ScIn2GaO6 (R3), -2.4% biaxial strain in the (0001) plane; LDA; volume 11.2 Å³ per atom
GeSi3O8 (Immm); PBEsol; static permittivity 11.6
WTiS2Se2, two-dimensional (2D) nanosheet; r2SCAN; density of states within about 0.2 eV of the Fermi level 0.349 states/eV per atom
Al3NPSb (P3m1, #156); revPBE+D3(BJ); energy of formation -0.25 eV per atom
InGa4AsSb4 (R3m), +2% biaxial strain in the (0001) plane; vdW-DF-C09; density of states within about 0.2 eV of the Fermi level 0.051 states/eV per atom
ordered SnS0.5Se0.5 (Pmn21, #31); PBEsol; lattice constant a 4.066 Å; lattice constant b 11.31 Å; lattice constant c 4.282 Å; density 5.878 g/cm³; mean distance to the nearest neighbour 2.685 Å
VAsCl, sheet, on the lattice of VAsBr; PBE; net moment 0.33 μB per atom
Fe3Rb2Ge5O14 (P-1, #2); PBE+U; volume 14.3 Å³ per atom
Ta4Mo2RuCo (R-3m), -1% biaxial strain in the (0001) plane; MACE-MPA-0 (machine-learned potential); volume 15.8 Å³ per atom
FeMgPbH6 (F-43m, #216), 4 GPa; PBE; hole mass (harmonic mean over directions) 2.720 m_e
ordered Cd0.5Zn0.5S0.75Te0.25 (P3m1, #156); r2SCAN; volume 24.5 Å³ per atom
B2 CdAu (Pm-3m, #221); PBEsol; volume 18.3 Å³ per atom [observed: volume = 18.30 Å³/atom (diffraction)]
Sr2AlSbO6 (Fm-3m), at 20 GPa; PBEsol; calculated smallest direct gap 2.995 eV
Mg2Y (P6/mmm, #191); BLYP; volume 26.9 Å³ per atom [observed: Mg2Y (P63/mmc): volume = 25.65 Å³/atom (diffraction)]
Mg2AsI (R3m, #160), under biaxial strain of +1.5% in the (0001) plane; PET-OMAD-S (machine-learned potential); lowest optical phonon at the zone centre (negative if imaginary) 40.09 cm⁻¹
Na6Se2O8FCl (Fm-3m, #225); PBE+D4; mean electron mass 0.58 electron masses
Cs2Pb2I3Br3 (Pmm2); SevenNet-l3i5 (machine-learned potential); energy of formation -1.25 eV per atom
NbPBr (P-6m2), -1.5% biaxial strain in the (0001) plane; LDA; density of states within about 0.4 eV of the Fermi level 0.651 states/eV per atom
TaHf3C4 (R-3m, #166); PET-OMat-S (machine-learned potential); elastic constant C44 198.7 GPa; Poisson's ratio (Hill average) 0.204; longitudinal speed of sound in a polycrystal 6.147 km/s; transverse speed of sound in a polycrystal 3.747 km/s; elastic Debye temperature 535.8 K
cubic SrTiO3 (Pm-3m), +2.4% biaxial strain in the (001) plane, other dimensions held; TASK; calculated band gap 2.47 eV [observed: unstrained SrTiO3 (cubic perovskite, Pm-3m): band gap = 3.2 eV]
Zn2MgO3 (Cm, #8), -1% axial strain in the [010] direction; MACE-MPA-0 (machine-learned potential); volume 12.3 Å³ per atom
GaN, under biaxial strain of +3% in the (0001) plane; SevenNet-l3i5 (machine-learned potential); energy relative to the unstrained cell 24.58 meV/atom; mean in-plane stress, positive in tension 10.62 GPa
ZrHfSeS3O2, two-dimensional (2D) nanosheet, isotropic in-plane strain of +2%; PBE; mean distance to the nearest neighbour 2.123 Å; height between the outermost atoms 6.180 Å; shortest distance from Se to its first shell of neighbours 1.908 Å; longest distance from Se to its first shell of neighbours 1.908 Å
PbCaFeBiO6 (F-43m); r2SCAN; largest spin moment on one atom 4.048 μB
AsTe (Fm-3m), -0.5% biaxial strain in the (001) plane; LDA; density of states within about 0.2 eV of the Fermi level 0.503 states/eV per atom; mean Fermi velocity 15.37 10⁵ m/s; energy relative to the unstrained cell 0.741 meV/atom; mean in-plane stress, positive in tension -0.892 GPa
YInN2 (P3m1); RPBE; mean electron mass 0.13 electron masses
scheelite-type HfSiO4 (I41/a, #88); PBE; volume 9.9 Å³ per atom [observed: HfSiO4 (I41/amd): volume = 10.73 Å³/atom (diffraction)]
Pb2P2O7 (P21/c); PBEsol; hole mass (harmonic mean over directions) 0.999 m_e
Ca2Mg4PBi3 (Cm, #8); LDA; mean electron mass 0.09 electron masses
WC-type TaN, under biaxial strain of +1% in the (0001) plane; PBEsol; strain normal to the (0001) plane -0.364 %
VNb2Ti2N5 (R3m, #160); MACE-MPA-0 (machine-learned potential); energy of formation -1.30 eV per atom
ordered Ga0.25Al0.75N (P-43m, #215), 16 GPa; GW (G₀W₀@PBE); calculated band gap 4.89 eV [observed: Ga0.25Al0.75N (alloy, P63mc): band gap = 5.2 eV (film, doped, 295 K, photoluminescence)]